First-principles data

At the PBEsol level, CdZnTiSe4 (I-4) (-3% biaxial strain in the (001) plane) (remark: doubtful) shows an electron effective mass of 0.84 m_e.
At the MACE-MPA-0 (machine-learned potential) level, Ga2BAs3 (P3m1) (+2% biaxial strain in the (0001) plane) shows an energy difference ΔE with respect to the unstrained lattice of 7.536 meV atom⁻¹ and an average in-plane stress (tensile positive) of 2.881 GPa.
According to PW91, tetragonal ordered Sc0.5Al0.5N (P4/mmm, No. 123) has a polycrystalline shear modulus in the Voigt-Reuss-Hill approximation of 169.2 GPa, a Hill-averaged Young's modulus of 402.4 GPa, a C11 of 467.6 GPa, a C12 of 51.63 GPa and a C13 of 131.7 GPa.
According to LDA, monoclinic PtCo3SiGe3 (Pm, No. 6) (remark: doubtful: it includes the strain energy of another functional's geometry) has a formation energy of -0.45 eV per atom.
According to PBE, cubic IrCuAl (F-43m, No. 216) has a cell volume per atom of 15.5 Å3/atom.
At the HSE06@PBE level, orthorhombic ordered Sn0.5Si0.5O2 (Cmmm, No. 65) ((100) in-plane biaxial strain of +1.6%) shows a theoretical band gap Eg of 3.38 eV.
Experiment gives PtPb4 (P4/nbm) at ambient pressure a volume of 26.55 Å³/atom (diffraction). According to PET-OMAD-S (machine-learned potential), tetragonal PtPb4 (P4/nbm, No. 125) (pressure: 1.5 GPa) has a cell volume per atom of 26.1 Å3/atom.
According to RPBE, orthorhombic WMo3Ir2Pt2 (Pmm2, No. 25) (uniaxial [010] strain of +2.4%) has a DOS near EF (about ±0.2 eV) of 0.557 states/eV per atom.
Measurements on NiSb (P63/mmc) find a formation enthalpy of -20 kcal/mol (298 K). According to PET-OMat-S (machine-learned potential), NiSb (Fm-3m) has a formation energy of 0.01 eV per atom.
At the PBE level, orthorhombic HfTaNb2Si4 (Pmmm, No. 47) (pressure: 5 GPa) shows a lattice parameter a of 3.595 Å, a lattice constant b of 4.642 Å, a c-axis length of 7.559 Å, a ρ of 8.655 g/cm^3, a mean NN distance of 2.599 Å and a shortest Si–neighbor distance in the first coordination shell of 2.582 Å.
At the revPBE level, tetragonal ordered AlP0.5As0.5 (P-4m2, No. 115) shows a cell volume per atom of 22.5 Å3/atom.
Experimentally, SiC (6H, P63mc) has a hole mass of 1 m_e (p-type, Hall measurements). At the r²SCAN level, 15R-carborundum (biaxially strained by +1% in the (0001) plane, cell otherwise fixed) shows a hole effective mass (harmonic mean over directions) of 0.586 m_e, an energy difference ΔE with respect to the unstrained lattice of 3.988 meV atom⁻¹ and an average in-plane stress (tensile positive) of 6.054 GPa.